Computed values

compound  symmetry  system  experimental value  theory  result
LaInGe  P63/mmc  -  -  DFT-PBEsol  D_calc 7.147 g cm⁻³; avg. NN distance rNN 2.874 Å; cell parameter a 4.545 Å; unit cell dimension c 8.479 Å; average In-site bond length (3 nearest neighbors) 2.624 Å
GaAl2SbAs2  I-4m2  -  -  DFT-PBEsol  D_calc 4.391 g cm⁻³; avg. NN distance rNN 2.507 Å; cell parameter a 4.132 Å; unit cell dimension c 17.51 Å; average Sb-site bond length (4 nearest neighbors) 2.623 Å
BaSrNBr  P2/m  -  -  DFT-PBEsol  D_calc 5.043 g cm⁻³; avg. NN distance rNN 2.840 Å; cell parameter a 6.923 Å; unit-cell edge length b 3.990 Å; unit cell dimension c 7.942 Å; ∠(a, c) of the conventional cell 106.8 °
SnGe  F-43m  +0.8% biaxial strain in the (001) plane  -  DFT-r2SCAN  D_calc 5.475 g cm⁻³; avg. NN distance rNN 2.661 Å; smallest first-neighbour distance of tin 2.661 Å; maximum distance from Sn to its first-shell neighbors 2.661 Å; lattice strain Δd/d0 of the (001) planes -0.695 %
antifluorite potassium telluride  -  -  density 2.51 g/cm³ (fluorite, X-ray), a = 8.15 Å (fluorite, X-ray diffraction)  DFT-PBEsol  D_calc 2.573 g cm⁻³; avg. NN distance rNN 3.507 Å; cell parameter a 8.099 Å; average K-site bond length (4 nearest neighbors) 3.507 Å
h-ScN  P63/mmc  -  ScN (B1, Fm-3m): density 4.21 g/cm³  DFT-PBEsol  D_calc 3.729 g cm⁻³; avg. NN distance rNN 2.131 Å; average distance d_avg from Sc to the 4 nearest atoms 2.155 Å
ScNi2Al  Fm-3m  -  a = 5.99 Å (MnCu2Al type)  DFT-PBEsol  D_calc 5.866 g cm⁻³; avg. NN distance rNN 2.591 Å; cell parameter a 5.985 Å; average Al-site bond length (8 nearest neighbors) 2.591 Å
beryllium fluoride (BeF2)  Fm-3m  -  BeF2 (amorphous): density 1.986 g/cm³ (298 K)  DFT-r2SCAN  D_calc 3.384 g cm⁻³; avg. NN distance rNN 1.957 Å; minimum nearest-neighbour distance for Be 1.957 Å
O3-NaRhO2  -  -  a = 3.097, c = 15.527 Å (diffraction)  DFT-PBEsol  D_calc 6.118 g cm⁻³; avg. NN distance rNN 2.138 Å; cell parameter a 3.122 Å; unit cell dimension c 15.23 Å; average Rh-site bond length (6 nearest neighbors) 2.060 Å
antiperovskite Sc3InC  -  -  a = 4.54 Å (powder)  DFT-PBEsol  D_calc 4.750 g cm⁻³; avg. NN distance rNN 2.440 Å; cell parameter a 4.506 Å; average C-site bond length (6 nearest neighbors) 2.253 Å
TiWSi  P3m1  -  -  DFT-PBEsol  D_calc 9.211 g cm⁻³; avg. NN distance rNN 2.565 Å; cell parameter a 3.059 Å; unit cell dimension c 5.779 Å; average Si-site bond length (6 nearest neighbors) 2.584 Å
TaTiMo  P3m1  -  -  DFT-PBEsol  D_calc 11.03 g cm⁻³; avg. NN distance rNN 2.712 Å; cell parameter a 4.468 Å; unit cell dimension c 2.828 Å; average Ti-site bond length (8 nearest neighbors) 2.785 Å